* gamma′-AlCo<sub>3</sub>: optB88-vdW formation energy -0.19 eV per atom
* In<sub>5</sub>GaP<sub>3</sub>As<sub>3</sub> (P31m): r²SCAN formation energy -0.38 eV per atom
* ZrPtSi<sub>2</sub> (Pmn2<sub>1</sub>): PET-MAD-S 1.6 (machine-learned potential) formation energy -0.76 eV per atom
* PdPtTe<sub>2</sub> (R3m): revPBE (remark: doubtful: it includes the strain energy of another functional's geometry) formation energy -0.27 eV per atom
* Au<sub>8</sub>Pb<sub>3</sub>Ge (P-4m2): SevenNet-l3i5 (machine-learned potential) formation energy -0.02 eV per atom
* Zn<sub>3</sub>S<sub>2</sub>Se (P3m1): GGA-PBEsol formation energy -0.75 eV per atom
* Ga<sub>3</sub>P<sub>3</sub>H<sub>2</sub> (R3m): optB88-vdW (remark: doubtful: it includes the strain energy of another functional's geometry) formation energy -0.22 eV per atom
* ScGe<sub>2</sub>SbS<sub>5</sub> (P3m1), 2D form, 1-layer slab: rVV10 formation energy -0.79 eV per atom
* InAl<sub>2</sub>N<sub>3</sub> (Cm): GGA-PBEsol (remark: doubtful: it includes the strain energy of another functional's geometry) formation energy -0.90 eV per atom
* ε-dititanium nitride (P4<sub>2</sub>/mnm): r²SCAN formation energy -1.47 eV per atom; vs measured: formation enthalpy = -397.4 kJ/mol (handbook value quoted as experimental)
* HfSiN2O (Cc): MACE-MPA-0 (machine-learned potential) formation energy -1.89 eV per atom
* HgGa2Te4 (I-42m): PET-OMAD-S (machine-learned potential) formation energy -0.25 eV per atom
* Sr<sub>2</sub>Pd<sub>4</sub>BiAsP<sub>2</sub> (Amm2): GGA-PBEsol formation energy -0.76 eV per atom
* Mg4ZnO5 (I4/mmm): MACE-MPA-0+D3(BJ) (machine-learned potential) formation energy -2.67 eV per atom
* TaMoSe<sub>4</sub> (C2/m): optB88-vdW (remark: doubtful: it includes the strain energy of another functional's geometry) formation energy -0.71 eV per atom
* Bi<sub>2</sub>Sb<sub>4</sub>Se<sub>3</sub>Te<sub>6</sub> (C2/m): PBE+D3(BJ) formation energy -0.23 eV per atom
* ordered Ga<sub>0.2</sub>Al<sub>0.8</sub>As (Imm2): AM05 (remark: doubtful: it includes the strain energy of another functional's geometry) formation energy -0.38 eV per atom
* Al<sub>2</sub>Ga<sub>2</sub>CO<sub>4</sub> (Cc): GGA-PBE (remark: doubtful: it includes the strain energy of another functional's geometry) formation energy -1.80 eV per atom
* La<sub>2</sub>AlGaO<sub>6</sub> (R-3): GGA-PBE formation energy -2.99 eV per atom
* monoclinic cobalt monogermanide (C2/m): GGA-PBEsol (remark: doubtful: it includes the strain energy of another functional's geometry) formation energy -0.29 eV per atom
* NiAl<sub>5</sub> (P2/m): PET-OMat-S (machine-learned potential) formation energy -0.15 eV per atom
* Cd2HgSSe2 (Imm2): r²SCAN (remark: doubtful: it includes the strain energy of another functional's geometry) formation energy -0.57 eV per atom
* Sr4Mg2P3Cl3 (C2/m): WC (remark: doubtful: it includes the strain energy of another functional's geometry) formation energy -1.36 eV per atom
* chalcopyrite copper gallium selenide: SevenNet-l3i5 (machine-learned potential) formation energy -0.48 eV per atom; vs measured: formation enthalpy = -316.6 kJ/mol
* GeTe (germanium monotelluride) (Ibam): LDA (remark: doubtful: it includes the strain energy of another functional's geometry) formation energy 0.10 eV per atom; vs measured: GeTe (R3m): formation enthalpy = -33.5 kJ/mol
* InSe (indium monoselenide) (Pnnm): LAK (remark: doubtful: it includes the strain energy of another functional's geometry) formation energy -0.62 eV per atom; vs measured: InSe (R3m): formation enthalpy = -118 kJ/mol (at 298 K)
* In<sub>5</sub>GaSe<sub>6</sub> (Cm): PET-OMAD-S+D3(BJ) (machine-learned potential) formation energy -0.44 eV per atom
* BaSnHfZrO<sub>6</sub> (Fmm2): GGA-PBE formation energy -3.05 eV per atom
* BaZrAl<sub>4</sub>Si<sub>2</sub>Ge<sub>2</sub> (P2/m): r²SCAN (remark: doubtful: it includes the strain energy of another functional's geometry) formation energy -0.23 eV per atom
* Al3GaAs4 (P-43m): revPBE formation energy -0.46 eV per atom
* ε-AuSn<sub>2</sub>: MACE-MPA-0 (machine-learned potential) formation energy -0.13 eV per atom; vs measured: formation enthalpy = -42.43 kJ/mol, or -0.1466 eV/atom (ε, 273 K)
* NbPO<sub>5</sub> (niobium oxide phosphate) (P4/nmm): MACE-MPA-0 (machine-learned potential) formation energy -2.60 eV per atom